Computed values

| formula | space group | system | theory | average volume per atom [Å³/atom] | measured |
|---|---|---|---|---|---|
| BaAlSi | P-6m2 | -0.5% isotropic strain within the (0001) plane | AM05 | 26.8 | - |
| wurtzite copper hydride | - | - | LDA | 7.5 | volume = 8.36 Å³/atom (diffraction) |
| Ta2GeTe | Imm2 | -3% isotropic strain within the (010) plane | PBEsol | 18.4 | - |
| ordered HgSe0.5Te0.5 | R3m | - | PBE+D3 | 32.5 | - |
| Al2Ga2P3As | Pm | under uniaxial strain of +1.6% in the [100] direction | PBE | 22.1 | - |
| TiGeO4 | F-43m | under 4.5 GPa | MACE-MPA-0+D3(BJ) (machine-learned potential) | 22.0 | - |
| Ti2CO2 | I-4m2 | under 3 GPa | LDA | 11.5 | - |
| SnGeSi2O8 | Cmm2 | -2% biaxial strain in the (001) plane | rigid-ion Morse (force field) | 9.2 | - |
| HfNb3N4 | C2/c | - | PET-OMat-S (machine-learned potential) | 11.1 | - |
| Hf2Pb3C3Sn2 | R3m | under 6 GPa | PET-OMAD-S (machine-learned potential) | 19.6 | - |
| HfZr5N6 | Pmmm | - | PBEsol | 11.7 | - |
| TaNb | Cmmm | - | PBE | 18.3 | - |